Simulation summary

BePd2S3 (I-4m2)
functional: HSE06
computed least direct gap: 1.98 eV

Fe8Al18Si5 (R-3)
functional: r2SCAN
density: 4.30 g/cm³
energy above competing phases: 94 meV/atom
cohesive energy: 4.19 eV/atom

Be4Si2C5 (P-3m1)
functional: r2SCAN
formation energy: 0.07 eV/atom

yttrium oxide (Y2O3) (R-3), (21-31) face
functional: r2SCAN
surface energy: 1.34 J/m2
experimental value: Y2O3 (cubic, Ia-3): mean surface energy = 1.66 J/m² (surface enthalpy)

Gd7ScMo6O30 (R-3)
functional: r2SCAN+U
remark: the magnetic order is undecided
magnetic moment: 1.11 μB/atom

Hg2Ta2O7 pyrochlore
functional: HSE06, of the electrons alone, at long wavelengths
birefringence: 0.000
refractive index: 2.332

thorium disulfide (ThS2) (P63/mmc)
functional: r2SCAN+D4
volume: 28.6 Å³/atom
experimental value: ThS2 (Pnma): volume = 22.25 Å³/atom (diffraction)

Li2VO2Cl (C2/m)
functional: r2SCAN+U
largest atomic moment: 1.55 μB
magnetisation: 0.00 T
lead of parallel spins over the best other order: -16 meV per magnetic atom